Calculated properties

rhombohedral barium metatitanate was studied in PBE (remark: doubtful), where its static permittivity equals 31.5. Experiment gives it a static permittivity of 500 (trigonal perovskite, 173 to 203 K, approximate, below 100 MHz). Within PBEsol, La2FeAlO6 (Fm-3m) (remark: doubtful) is found to have a volume of 10.7 Å³/atom. cubic diamond (carbon) ((001) in-plane biaxial strain of +3.6%) was studied in vdW-DF-cx, where its computed smallest direct gap equals 4.670 eV. Experiment gives unstrained C (diamond, Fd-3m) a smallest direct gap of 7.3 eV. TiRuIr2O8 (Cmm2) (+1.6% [010] uniaxial strain, lateral dimensions fixed) was studied in SevenNet-0 (machine-learned potential), where its energy relative to the unstrained cell equals 3.641 meV/atom and its uniaxial stress, positive in tension equals 6.593 GPa. Within PBEsol, La2NiAl8 (P4/mmm) ([001], [110] shear strain component = +3.38%) is found to have a density of states within about 0.4 eV of the Fermi level of 0.395 states/eV per atom. Within PBE, Y5ScTa2O14 (C2/m) (remark: doubtful: it includes the strain energy of another functional's geometry) is found to have an energy of formation of -3.33 eV/atom. Within MACE-MPA-0 (machine-learned potential), ScSi2TaO8 (I-4) (remark: without LO-TO splitting) is found to have a top optical phonon of 843 cm-1. BaCd2P2 (P-3m1) ((0001) in-plane biaxial strain of -0.8%) was studied in PBE, where its computed smallest direct gap equals 0.777 eV. In experiments on unstrained BaCd2P2 (P-3m1), the band gap is 1.46 eV (powder, photoluminescence). B2 HfRu (Pm-3m) was studied in LDA (remark: without LO-TO splitting), where its top optical phonon equals 173 cm-1. Sn2SbTaO6 (Pmm2) was studied in rev-vdW-DF2, where its volume equals 15.9 Å³/atom. wurtzite gallium monoarsenide ((0001) biaxial strain, ε∥ = +1.5%, ε⊥ = 0) was studied in PET-OMAD-S (machine-learned potential), where its lowest optical phonon at the zone centre (negative if imaginary) equals 54.56 cm⁻¹. BaSrTi2O6 (BST 50/50) (Cm) ((001) biaxial strain, ε∥ = +2%, ε⊥ = 0) was studied in MACE-MPA-0+D3(BJ) (machine-learned potential), where its lowest optical phonon at the zone centre (negative if imaginary) equals 85.90 cm⁻¹. β-cristobalite SiO2 (I-42d) (at 7.5 GPa) was studied in PBE, where its lowest optical phonon at the zone centre (negative if imaginary) equals 205.4 cm⁻¹ and its mean electronic relative permittivity equals 2.498. Experimentally, SiO2 (amorphous) at ambient pressure has an electronic permittivity of 2.25. RuNiSi2 (P21) was studied in PET-OMat-S (machine-learned potential), where its lowest optical phonon at the zone centre (negative if imaginary) equals 132.9 cm⁻¹. Within WC, a sheet of InBr3 is found to have an ionization energy of 7.27 eV. Within RPBE, CoAu2Cu (C2/m) ((100) in-plane biaxial strain of +2%) is found to have a net moment of 0.46 μB/atom. Within PET-OMat-S (machine-learned potential), hcp rhenium (P63/mmc) (uniaxial strain ε = -0.8% along [1-100]) is found to have a volume of 15.0 Å³/atom. In the lab, unstrained Re (P63/mmc) shows a volume of 14.71 Å³/atom (diffraction). Pt4SSeTe6 (Pm) was studied in rev-vdW-DF2, where its energy of formation equals -0.26 eV/atom. BN (boron nitride) (F-43m) was studied in PBE (remark: without LO-TO splitting), where its top optical phonon equals 1028 cm-1. Experimentally, BN (F-43m) has a highest zone-centre phonon of 1055 cm⁻¹ (zinc blende, UV Raman). Zr3VC4 (Pm-3m) was studied in PET-OMat-S (machine-learned potential) (remark: without LO-TO splitting), where its top optical phonon equals 578 cm-1. PbGe (F-43m) was studied in RPBE (remark: without LO-TO splitting), where its top optical phonon equals 160 cm-1. Within PW91, RhGe (rhodium monogermanide) (Pm-3m) ([110], [001] shear strain component = +6.75%) is found to have a density of states within about 0.2 eV of the Fermi level of 1.196 states/eV per atom, a mean Fermi velocity of 3.345 10⁵ m/s, an energy relative to the unstrained cell of 7.447 meV/atom and a shear stress of 2.559 GPa. Within PET-OMat-S (machine-learned potential), MnFePdNi5 (P4/mmm) ((001) in-plane biaxial strain of -1.5%) is found to have a volume of 11.6 Å³/atom. Within AM05, Pt2Al3 (P-3m1) is found to have a volume of 15.8 Å³/atom. Within PBEsol, GeTi2O6 (C2) is found to have a computed band gap of 3.81 eV. La2Mn3Ir3Ge4 (P2/m) was studied in PBEsol, where its density of states within about 0.4 eV of the Fermi level equals 0.642 states/eV per atom, its spin polarisation near the Fermi level equals -44.29 % and its largest spin moment on one atom equals 2.483 μB. MgSr2TeO6 (P4/mmm) (at p = 6 GPa) was studied in r2SCAN+D4, where its volume equals 12.2 Å³/atom. Within Stillinger-Weber (force field), CdZnSSe (P3m1) is found to have a volume of 23.7 Å³/atom. VPt3BSi3 (P63/m) was studied in PBE, where its energy of formation equals -0.12 eV/atom. NaNbO3 (R3m) (+1.5% biaxial strain in the (0001) plane) was studied in HSE06, where its computed band gap equals 3.84 eV. Experiment gives NaNbO3 (Pbcm) an optical gap of 3.5 eV (at an unstated temperature, by electron energy-loss spectroscopy, on a polycrystal). Pd2GeSi (Pmc21) was studied in PET-OMAD-S (machine-learned potential), where its bulk modulus equals 147 GPa. Within PW91, AgCu2In (P3m1) is found to have an energy of formation of 0.08 eV/atom.